According to PBEsol, the (100) surface of CuTa2O6 (P-1) (14.6 Å film) (remark: not the ground state) has a CBM depth below vacuum of 5.44 eV.
At the PET-OMat-S (machine-learned potential) level, Cd$_6$MgZnS$_8$ (No. 6) shows an enthalpy of formation of -0.75 eV per atom.
According to rev-vdW-DF2, In substituting for Ti in Ti2SnS6 (P-31m) (1 in 6) has a DOS within ~0.4 eV of E$_F$ of 0.326 states/eV per atom.
According to HSE06, Na$_3$LiPo$_4$Se$_4$S$_4$ (No. 21) (remark: doubtful: it includes the strain energy of another functional's geometry) has a mixing energy relative to NaPoSeS and LiPoSeS in the I-4m2 structure of 2.831 meV per atom.
At the MS-B86bl level, a (110)-oriented film of YbIr (thickness ≈ 12 Å, Co substituted for the outermost Ir) (remark: 4f moments left out) shows a DOS within ~0.2 eV of E$_F$ of 0.632 states/eV per atom, a spin polarisation of the electronic states near the Fermi level of -36.46 % and a largest on-site spin moment of 1.939 Bohr magnetons.
At the HSEsol level, Ge$_{Ga}$ (12-fold site) in SrCoGa$_5$ (No. 123) (1 of 20 replaced) shows a DOS within ~0.4 eV of E$_F$ of 0.283 states/eV per atom.
At the SCAN+rVV10 level, a (110)-oriented Ba$_4$SbBr$_5$ surface (No. 12) (t$_{film}$ = 19.0 Å) (remark: doubtful: it includes the strain energy of another functional's geometry) shows a γ$_{surf}$ of 0.40 J/m².
According to PBEsol, a (110)-oriented Ag$_2$HgGeSe$_2$Te$_2$ surface (No. 42) (t$_{film}$ = 9.2 Å) has a VBM depth below vacuum of 5.21 eV.
According to HISS, a (11-20)-oriented MgB surface (No. 166) (t$_{film}$ = 7.8 Å) (remark: doubtful: it includes the strain energy of another functional's geometry) has a γ$_{surf}$ of 1.82 J/m².
At the HSE06 level, Rh$_{Ti}$ in tetragonal strontium titanate (No. 140) (1 of 8 replaced) shows a calculated largest spacing between adjacent energy levels near the Fermi level of 1.425 eV, a calculated gap between the highest occupied and lowest unoccupied levels of 1.362 eV and a largest on-site spin moment of 0.669 Bohr magnetons. Experimentally, undoped SrTiO3 (perovskite, I4/mcm) has a band gap of 3.22 eV (single crystal, 8 K, photoluminescence).
At the HISS level, Sc$_2$AsSe (No. 194) shows a DOS within ~0.4 eV of E$_F$ of 0.354 states/eV per atom.
According to RS-DDH, Ru$_{Si}$ in wurtzite-stannite MgCu$_2$SiS$_4$ (1 of 4 replaced) (remark: doubtful) has a calculated largest spacing between adjacent energy levels near the Fermi level of 1.784 eV. Experiment gives undoped MgCu2SiS4 (Pmn21) a band gap of 3.2 eV (powder, UV/Vis/NIR diffuse reflectance).